Computed values

| crystal | space group | case | theory | remark | result | expt. |
|---|---|---|---|---|---|---|
| Hf3Sn | Pm-3m | - | OFR2 | - | atomic volume 21.0 A^3/atom | - |
| Gd2Pd6In | P-3m1, No. 164 | +0.75% [0001] uniaxial strain | DFT-PBEsol | doubtful | DOS within ~0.2 eV of EF 0.387 states/eV per atom | - |
| SrCa2MoN4 | Pmn2_1, No. 31 | under 4 GPa pressure | DFT-PBEsol | - | calculated min. direct gap 2.594 eV | - |
| BiTe | F-43m, No. 216 | - | GFN1-xTB (tight binding) | - | energy relative to the rock-salt phase 647.5 meV per atom | - |
| ZnCu7 | Fm-3m | - | DFT-PBEsol | - | bulk modulus K 158 GPa | - |
| Mg2PbZnTe4 | Pm, No. 6 | - | TPSSh | - | E_onset (α = 10 μm⁻¹) 2.478 eV; reflectivity at 589 nm 28.13 %; RI at 589 nm 3.258; 589 nm extinction coefficient 0.024; RI at 193 nm 1.699; 193 nm extinction coefficient 2.160 | - |
| HfSiO4 | I41/amd | +0.5% uniaxial strain along [001] | hybrid DFT (HSE06) | doubtful: two programs disagree under PBEsol | electron effective mass m* 2.90 m0 | - |
| Co3Sn4 | R-3m, No. 166 | - | DFT (r2SCAN) | without LO-TO splitting | ω_max(Γ) 196 cm^-1 | - |
| Ga4Al2P3As3 | Pm, No. 6 | - | HSE06@PBE | - | calculated electronic band gap 1.92 eV | - |
| Cu2SnTe3 | Imm2, No. 44 | under 3 GPa pressure | DFT (r2SCAN) | - | cell length a 4.288 Å; lattice constant b 12.77 Å; cell length c 5.973 Å; D_calc 6.383 g/cm³; mean nearest-neighbour distance 2.563 Å; minimum distance from Cu to its nearest neighbors 2.524 Å | Cu2SnTe3 (Imm2): a = 4.274, b = 12.833 Å (powder XRD, on the paper's own axes); Cu2SnTe3 (cubic, F-43m) at ambient pressure: density 6.29 g/cm³ (X-ray density from lattice parameters) |
| Ag3VSe4 | Ima2 | - | SevenNet-l3i5 (machine-learned potential) | - | highest zone-center phonon frequency of the computed cell 291.1 cm^-1; energy difference ΔE with respect to the P-43m ordered configuration 166.0 meV per atom | - |
| Ti2OF5 | Imm2, No. 44 | - | DFT (r2SCAN) | doubtful: two programs disagree under PBEsol | 193 nm extinction coefficient 0.423 | - |
| Bi3S3O2 | I4/mmm | at 4 GPa | r2SCAN+D3(BJ) | - | atomic volume 19.5 A^3/atom | Bi3S3O2 (I4/mmm) at ambient pressure: volume 20.31 Å³/atom (diffraction) |
| Y6P3As2Bi | C2/m, No. 12 | - | PET-OMat-S (machine-learned potential) | - | formation enthalpy -1.46 eV per atom | - |
| TiSi | Cmmm | +1.5% uniaxial strain along [001] | DFT (r2SCAN) | - | distance from silicon to the furthest atom in its first coordination sphere 2.820 Å; average Poisson strain -0.522 % | - |
| BaNiO2 | Cmcm, No. 63 | biaxially strained by +2.4% in the (100) plane | DFT (r2SCAN) | doubtful | electron effective mass m* 1.53 m0 | - |
| Ni | Fm-3m, No. 225 | +1.5% [111] uniaxial strain | PBEsol+DMFT | - | maximum dynamically screened moment of a d shell in the paramagnetic state 0.325 μ_B; largest instantaneous d-shell moment m_inst 1.040 μ_B; QP mass enhancement 2.295 | - |
| CsGeH | P2_1/m, No. 11 | - | DFT (r2SCAN) | - | lowest optical-branch frequency at the BZ center (negative for an imaginary mode) 48.70 cm^-1 | - |
| SrPtTeO6 | P312, No. 149 | - | hybrid DFT (HSE06) | - | atomic volume 14.2 A^3/atom | - |
| TiSe2 | Pbcn, No. 60 | - | DFT-PBEsol | - | atomic volume 21.0 A^3/atom | TiSe2 (P-3m1): volume 21.60 Å³/atom (diffraction) |
| Fe2Co9Pd | P3m1, No. 156 | -1% [0001] uniaxial strain | EAM (force field) | - | atomic volume 11.5 A^3/atom | - |
| VClBr3 | Pmn2_1, No. 31 | - | r2SCAN+D3(BJ) | - | spin polarisation of the electronic states near the Fermi level 100 % | - |
| K2SnHfSe4 | P2/m | P2/m order with 46% unlike pairs | DFT-PBEsol | - | atomic volume 27.4 A^3/atom | - |
| MgV2S4 | Pnnm, No. 58 | - | PET-OMat-S (machine-learned potential) | - | atomic volume 16.6 A^3/atom | - |